Formula & Symmetry & Case & experimental value & Theory & Remark & Volume [A^3/atom] \\
\hline
MoCrNi2 & P4/mmm & -1.2% biaxial strain in the (001) plane & - & GGA-PBE & doubtful & 12.1 \\
Sr6GaN5 & P63/mcm & - & volume 20.85 Å³/atom (173 K, diffraction) & r2SCAN+D3(BJ) & - & 20.6 \\
Ca₅As₃H & P6₃/mcm, #193 & (0001) plane strained biaxially by -2% & - & MACE-MPA-0+D3(BJ) (machine-learned potential) & - & 21.8 \\
In3AlN4 & C2/m & +1% uniaxial strain along [010] & - & GFN1-xTB (tight binding) & - & 13.4 \\
AuAlTe₂ & P3m1, #156 & - & - & MACE-MPA-0 (machine-learned potential) & - & 31.8 \\
SiGe & Cm & -3% uniaxial strain along [100] & - & PET-OMat-S (machine-learned potential) & - & 23.3 \\
CdZn4O5 & I-4m2 & - & - & r2SCAN meta-GGA & - & 12.7 \\
Ni₃Te₂ & P2₁/m, #11 & (001) plane strained biaxially by +1% & unstrained Ni3Te2 (P21/m): volume 17.41 Å³/atom (diffraction) & PET-MAD-S 1.6 (machine-learned potential) & - & 17.4 \\
tetragonal SrSnO3 & I4/mcm & +1.5% uniaxial strain along [001] & unstrained SrSnO3 (Pnma): volume 13.07 Å³/atom (diffraction) & GGA-PBEsol & - & 13.3 \\
4H-carbon & - & - & C (Fd-3m): volume 5.67 Å³/atom (diffraction) & AM05 & - & 5.6 \\
BaCaZr₂O₆ & P4/mmm, #123 & - & - & PET-OMat-S+D3(BJ) (machine-learned potential) & - & 14.4 \\
LaRh₃Si₂ & P6/mmm, #191 & - & - & GGA-PBEsol & - & 16.3 \\
sodium metasilicate (Na₂SiO₃) & Cmc2₁, #36 & (010) plane strained biaxially by +1% & unstrained Na2SiO3 (Cmc21): volume 12.58 Å³/atom (diffraction) & PET-OMAD-S (machine-learned potential) & - & 13.1 \\
Al2BAs3 & P3m1 & - & - & GGA-PBE & - & 20.3 \\
rutile GeO2 & P42/mnm & -1% biaxial strain in the (100) plane & unstrained GeO2 (P42/mnm): volume 9.21 Å³/atom (diffraction) & r2SCAN meta-GGA & - & 9.3 \\
Ru4Ir3 & P3m1 & -1.5% uniaxial strain along [11-20] & - & CHGNet 0.3.0 (machine-learned potential) & - & 14.2 \\
rutile WO2 & P42/mnm & - & WO2 (P21/c): volume 11.09 Å³/atom (diffraction) & GGA-PBEsol & - & 11.0 \\
ScGaN₂ & P4/mmm, #123 & - & - & GGA-PBEsol & - & 10.5 \\
Y₃Sc₄GaN₈ & Pmmm, #47 & - & - & GGA-PBEsol & - & 12.2 \\
PtPdTeSe₃ & Pc, #7 & (001) plane strained biaxially by +2% & - & optB88-vdW & doubtful: it relaxed to a cell whose proportions differ from the given one's by over 8% & 25.4 \\
Ti₂AgCu & P4mm, #99 & - & - & GGA-PBE & - & 15.8 \\
WMoS₄ & P3̄m1, #164 & (0001) plane strained biaxially by +1.5% & - & PBE+D3(BJ) & - & 17.8 \\
In2GaP3 & Imm2 & -0.8% uniaxial strain along [001] & - & PET-OMat-S (machine-learned potential) & - & 24.4 \\
SnGe₆Si₃ & Cm, #8 & +2.4% axial strain in the [100] direction & - & MACE-MPA-0 (machine-learned potential) & - & 23.6 \\